{"formula": "YLuO₃ (yttrium lutetium oxide)", "sg": "P6₃/mmc", "xc": "PBE", "calculated smallest direct gap [eV]": 3.221}
{"formula": "Ti₂N₂O", "sg": "Cmc2₁", "xc": "GW (G0W0 from PBEsol)", "calculated smallest direct gap [eV]": 3.534}
{"formula": "InGaO₃ (indium gallium oxide)", "sg": "R32", "xc": "HSE06", "calculated smallest direct gap [eV]": 3.456, "measured": "InGaO3 (β-Ga2O3 type, C2/m): band gap = 3.3 eV (approximate)"}
{"formula": "Y₃Si₆N₁₁", "sg": "P4bm", "case": "at 3 GPa", "xc": "HSE06@PBE", "calculated smallest direct gap [eV]": 4.525}
{"formula": "Sr₂HfSnO₆ (strontium hafnium tin oxide)", "sg": "I4/m", "case": "+3% biaxial strain in the (001) plane", "xc": "HSE06@PBE", "calculated smallest direct gap [eV]": 5.529}
{"formula": "RbH", "sg": "Fm-3m", "case": "on the lattice of KH", "xc": "HSE06@PBE", "calculated smallest direct gap [eV]": 3.680}
{"formula": "Th₂CeO₆ (thorium cerium oxide)", "sg": "Immm", "case": "+1.6% uniaxial strain along [001], other dimensions held", "xc": "PBEsol", "calculated smallest direct gap [eV]": 1.887}
{"formula": "Cs₃Sb (tricesium antimonide)", "sg": "P6₃/mmc", "xc": "GLLB-SC", "calculated smallest direct gap [eV]": 2.095, "measured": "Cs3Sb (alloy, Fd-3m): band gap = 1.6 eV (300 K)"}
{"formula": "rutile titanium(IV) oxide", "case": "+4.5% uniaxial strain along [110]", "xc": "HSE06", "calculated smallest direct gap [eV]": 3.354, "measured": "unstrained TiO2 (rutile, P42/mnm): smallest direct gap = 3.2 eV"}
{"formula": "Ta₂O₅ (ditantalum pentoxide)", "sg": "C2/m", "case": "-1.5% biaxial strain in the (001) plane", "xc": "HSE06@PBE", "calculated smallest direct gap [eV]": 3.884, "measured": "unstrained Ta2O5 (Amm2): band gap = 4.0 eV (powder, diffuse reflectance)"}
{"formula": "CuSbPBr", "sg": "P3m1", "case": "on the lattice of CuSbPI", "xc": "LDA", "calculated smallest direct gap [eV]": 0.516}
{"formula": "vacancy-ordered double perovskite cesium chlorostannate", "sg": "Fm3̄m", "case": "+2% biaxial strain in the (001) plane", "xc": "PBE+D3(BJ)", "calculated smallest direct gap [eV]": 2.640, "measured": "unstrained Cs2SnCl6 (Fm-3m): optical gap = 4.53 eV (powder, diffuse reflectance)"}